Simulation summary

LDA predicts that AgMg2Cl5 in #63 has a volume per atom of 21.8 Å³ per atom.

MS-PBEl gives Al3CuIn3Ge2 in #189 a volume per atom of 19.3 Å³ per atom.

PBEsol gives PdZn6Co in #123 (at 20 GPa) a volume per atom of 11.7 Å³ per atom.

r2SCAN predicts that huntite-type Al3YB4O12 (at 4 GPa) has a volume per atom of 8.8 Å³ per atom. As measured, Al3YB4O12 (R32) at ambient pressure has a volume of 9.02 Å³/atom (diffraction).

PET-MAD-S 1.6 (machine-learned potential) gives HfTi4N in C2/c (+3.6% biaxial strain in the (010) plane) a volume per atom of 16.6 Å³ per atom.

r2SCAN+D3(BJ) gives He in #225 (at 4 GPa) (remark: doubtful: two programs disagree under rVV10) a volume per atom of 8.6 Å³ per atom.

PBEsol predicts that Hg6PbZnSe8 in #6 has a volume per atom of 29.1 Å³ per atom.

PET-MAD-S 1.6+D3(BJ) (machine-learned potential) gives ScAgF4 in #123 a volume per atom of 12.4 Å³ per atom.

rev-vdW-DF2 gives PdN2F14 in I4/m a volume per atom of 13.1 Å³ per atom.

MACE-MPA-0 (machine-learned potential) predicts that InFe4Ti in #216 (+0.8% (111) biaxial strain) has a volume per atom of 13.8 Å³ per atom.

HSE12s gives Al4IrRh3 in #123 (at 2.5 GPa) a volume per atom of 12.9 Å³ per atom.

rev-vdW-DF2 predicts that BiLiO2 in #129 has a volume per atom of 14.0 Å³ per atom. Experiment gives BiLiO2 (Ibam) a volume of 14.51 Å³/atom (diffraction).

HSE06+D3 gives Kr in #225 a volume per atom of 54.5 Å³ per atom.

PET-OMAD-S+D3(BJ) (machine-learned potential) gives MgPbSrH6 in #156 a volume per atom of 11.3 Å³ per atom.

PET-OMat-S (machine-learned potential) predicts that HfTiGe2O8 in Imm2 (+1.5% biaxial strain in the (001) plane) has a volume per atom of 11.0 Å³ per atom.

PET-OMAD-S (machine-learned potential) gives SnPb4S4Te in #107 (ε_[100] = -0.5%, uniaxial) a volume per atom of 27.6 Å³ per atom.

PBEsol predicts that Pt2Co9Fe in #156 (+1% (11-20) biaxial strain) has a volume per atom of 11.7 Å³ per atom.

PBEsol predicts that Sb3N5 in #15 has a volume per atom of 17.3 Å³ per atom.

PBEsol gives SnPd3 in #225 a volume per atom of 15.8 Å³ per atom. As measured, SnPd3 (Pm-3m) has a volume of 15.61 Å³/atom (diffraction).

PBEsol predicts that ZnAl4Sb4S in R3m has a volume per atom of 27.3 Å³ per atom.

PBEsol predicts that Mo2Au in I4/mmm (at 10 GPa) has a volume per atom of 15.2 Å³ per atom.

r2SCAN gives ZnMnBa2O2SeS in #156 (AFM stacking of FM (0001) layers) a volume per atom of 22.7 Å³ per atom.

rev-vdW-DF2 gives CdO in #225 (-2% (001) biaxial strain) a volume per atom of 13.1 Å³ per atom. When unstrained CdO (Fm-3m) is measured, the volume is 12.95 Å³/atom (diffraction).

HSE06 gives tetragonal zircon BiVO4 in I41/amd (+0.75% uniaxial strain along [001]) a volume per atom of 14.3 Å³ per atom. When unstrained BiVO4 (I41/amd) is measured, the volume is 14.63 Å³/atom (diffraction).

PBEsol gives ordered Sn0.375Ge0.3125Si0.3125 in #156 (+1% (0001) biaxial strain) a volume per atom of 26.4 Å³ per atom.

HSE06 gives MoNi3 in Pmmm a volume per atom of 11.6 Å³ per atom. Experimentally, MoNi3 (Pmmn) has a volume of 11.90 Å³/atom (diffraction).

MACE-MPA-0 (machine-learned potential) gives HgAl2O4 in P-42m a volume per atom of 14.0 Å³ per atom.

GFN1-xTB (tight binding) predicts that ordered InP0.5As0.5 in #164 (remark: doubtful: it relaxed to a cell whose proportions differ from the given one's by over 8%) has a volume per atom of 19.8 Å³ per atom.

r2SCAN+D3(BJ) gives C12H12N2Te2 in #2 (at 3 GPa) (remark: doubtful: the cell isn't fully relaxed) a volume per atom of 9.7 Å³ per atom. When C12H12N2Te2 (P-1) at ambient pressure is measured, the volume is 11.63 Å³/atom (93 K, diffraction).

r2SCAN gives GaAl2Zn3Au3Ti3 in #2 (P-1 atomic arrangement with 44% mixed pairs) a volume per atom of 15.6 Å³ per atom.

PBEsol predicts that PbCu2SeTe2 in #36 has a volume per atom of 27.3 Å³ per atom.

PBEsol predicts that PdIn4 in I41/a has a volume per atom of 22.6 Å³ per atom.